Formula; Symmetry; Case; experimental value; Theory; Remark; Result
Ga3PAsBi; Imm2; -; -; DFT (LDA); -; enthalpy of formation -0.18 eV atom⁻¹
zinc-blende CdS; F-43m; +2% [111] uniaxial strain; CdS (F-43m): highest zone-centre phonon = 246 cm⁻¹ (film, 4.1 nm, 100 K, in situ resonant Raman); PBE+D3(BJ); without LO-TO splitting; highest optical phonon frequency at Γ 231 cm^-1
TaSiGeC; R3m; -; -; DFT-PBE; -; enthalpy of formation 0.30 eV atom⁻¹
kesterite Cu2ZnSnSe4; -; under biaxial strain of +2.4% in the (001) plane; unstrained Cu2ZnSnSe4 (I-42m): volume = 22.93 Å³/atom (diffraction); PBEsol+U; -; average volume per atom 22.9 Å³ per atom